Simulation summary

AlLiH₂ [Cmcm, orthorhombic] / LAK / calculated direct gap Eg,dir: 0.652 eV
Cs2PdH2 [I4/mmm] / sX-LDA / calculated direct gap Eg,dir: 1.819 eV / hole effective mass mh* harmonically averaged over directions: 1.253 m₀
Mg2PbS3 [P-3m1] / LDA / calculated direct gap Eg,dir: 1.744 eV
PbCd₄STe₄ [R3m, rhombohedral] / r2SCAN / calculated direct gap Eg,dir: 0.802 eV
GaCsPH [P3m1, trigonal] / HSE06 / calculated direct gap Eg,dir: 2.291 eV / hole effective mass mh* harmonically averaged over directions: 0.619 m₀
TiSi2-type Al₂Ru, under biaxial strain of -2% in the (001) plane / N12-SX / calculated direct gap Eg,dir: 1.897 eV / strain energy Es: 15.91 meV per atom / mean in-plane normal stress in the tension-positive convention: -9.508 GPa
BAl₃P₃As [Pm, monoclinic] / evGW0@r²SCAN / calculated direct gap Eg,dir: 1.650 eV
GeZr₂S₃Se₃ [P3m1, trigonal] / HISS / calculated direct gap Eg,dir: 1.682 eV
InGaAlSb3 [Pmm2] / HISS / calculated direct gap Eg,dir: 1.185 eV
wurtzite InN [P6₃mc, hexagonal] / CAM-B3LYP / calculated direct gap Eg,dir: 3.473 eV; vs measured: band gap = 0.68 eV (300 K, direct)
Cd4S3Te [Cm], -1.5% uniaxial strain along [100], other dimensions held / HSE06 / calculated direct gap Eg,dir: 1.357 eV / strain energy Es: 1.531 meV per atom / tension-positive uniaxial stress: -1.184 GPa
AlGaIn₃N₅ [R3m, rhombohedral], +3% (101̄0) biaxial strain, out-of-plane dimension fixed / B3LYP / calculated direct gap Eg,dir: 1.210 eV / strain energy Es: 26.90 meV per atom / mean in-plane normal stress in the tension-positive convention: 9.575 GPa
AlGa₂N₃ [P3m1, trigonal], at 10 GPa / HSE06 / calculated direct gap Eg,dir: 3.983 eV; vs measured: AlGa2N3 (alloy, P63mc): band gap = 4.09 eV (film, photoluminescence peak)
Mg3Se2Te [Imm2] / B3LYP / calculated direct gap Eg,dir: 3.325 eV
In₃P₂Sb [I4̄m2, tetragonal], at 2 GPa / HSE06 / calculated direct gap Eg,dir: 0.788 eV
CdLiRbO₂ [C2/m, monoclinic], +3% (001) biaxial strain, out-of-plane dimension fixed / HSE06 / calculated direct gap Eg,dir: 2.552 eV
B₃P₂Sb [P3m1, trigonal], under biaxial strain of -1% in the (0001) plane / PBE0 / calculated direct gap Eg,dir: 3.164 eV
beta-GaN / r²SCANh / calculated direct gap Eg,dir: 2.842 eV; vs measured: band gap = 3.3 eV (zincblende, 0 K, direct)
VBaN₃ [Cmcm, orthorhombic], at 16 GPa / HSE06 (remark: doubtful) / calculated direct gap Eg,dir: 0.409 eV
ZnPbF6 [R-3] / HSE06 / calculated direct gap Eg,dir: 4.190 eV
B₅As₂Sb₃ [Imm2, orthorhombic] / HSE06 / calculated direct gap Eg,dir: 1.368 eV
Al₂In₂N₃P [Pmm2, orthorhombic], in the unit cell of Ga₂Al₂N₃P / HSE06 / calculated direct gap Eg,dir: 0.954 eV
RbLuS2 [P63/mmc] / PBEsol / calculated direct gap Eg,dir: 2.923 eV
CoIr3Sb4Te4 [R3], -2.4% biaxial strain in the (0001) plane / HSE06 / calculated direct gap Eg,dir: 1.323 eV / strain energy Es: 21.99 meV per atom / mean in-plane normal stress in the tension-positive convention: -7.159 GPa
GeSi3 [R-3], -0.5% uniaxial strain along [0001] / HSE06 (remark: doubtful) / calculated direct gap Eg,dir: 0.391 eV
Al₂GeSe [I4̄2d, tetragonal], in the unit cell of Al₂GeS / PBEsol / calculated direct gap Eg,dir: 1.175 eV
CdZn3Se4 [R3m], at 3 GPa / HSE06 / calculated direct gap Eg,dir: 2.014 eV; vs measured: CdZn3Se4 (alloy, F-43m): band gap = 2.46 eV (film, 15 K, photoluminescence)
Sn₃AlC₃N [Pm, monoclinic] / B1WC / calculated direct gap Eg,dir: 1.899 eV
β-Lu₂Si₂O₇, at 16 GPa / r²SCAN-L / calculated direct gap Eg,dir: 4.927 eV; vs measured: Lu2Si2O7 (C2/m) at ambient pressure: optical gap = 7.15 eV (10 K, exciton peak in synchrotron VUV luminescence excitation)
InTaF6 [R-3m] / GW (G0W0 from HSE06) / calculated direct gap Eg,dir: 7.914 eV
Cd3Be2SSe4 [R3m] / vdW-DF3-opt1 / calculated direct gap Eg,dir: 0.785 eV
Mg₂SeTe [R3̄m, rhombohedral], at 4 GPa / HSE06 / calculated direct gap Eg,dir: 2.204 eV